DFT results

Compound & Symmetry & System & experiment & Method & Atomic volume [Å3/atom] \\
\hline
AlAs$_4$Ga$_4$Sb & No. 160 & - & - & GGA-PBEsol & 24 \\
rock salt CNb & No. 225 & +1.5% biaxial strain in the (001) plane & unstrained CNb (Fm-3m): volume = 11.16 Å³/atom (diffraction) & PET-OMat-S (machine-learned potential) & 12 \\
GaO$_4$P & No. 26 & - & GaO4P (P3121): volume = 12.60 Å³/atom (173 K, diffraction) & GGA-PBE & 10 \\
Ta3WC4 & Pmmm & - & - & r2SCAN meta-GGA & 11 \\
Al$_2$FeRu & No. 123 & - & - & GGA-PBE & 13 \\
C$_5$Si$_3$Ti$_2$ & No. 160 & +1.2% biaxial strain in the (0001) plane & - & PET-OMat-S (machine-learned potential) & 12 \\
BrI$_2$KSn & No. 38 & at 6 GPa & - & r2SCAN meta-GGA & 36 \\
ordered Si$_{0.5}$Ge$_{0.5}$ & No. 8 & - & - & PW91 & 22 \\
Al$_2$CoCu$_2$ & No. 44 & - & - & MACE-MPA-0 (machine-learned potential) & 13 \\
ordered Mg$_{0.4}$Zn$_{0.6}$S & No. 160 & +3% biaxial strain in the (0001) plane & - & GGA-PBEsol & 21 \\
C$_2$NbSi & No. 115 & - & - & SevenNet-l3i5 (machine-learned potential) & 12 \\
CoCu$_2$Se$_4$Sn & No. 121 & -1.2% biaxial strain in the (110) plane & unstrained CoCu2Se4Sn (I-42m): volume = 22.72 Å³/atom (diffraction) & PET-OMat-S (machine-learned potential) & 23 \\